diamond (C) | GFN1-xTB (tight binding) | bulk modulus 530 GPa; vs observed: bulk modulus 442 GPa (diamond, ultrasonic measurement)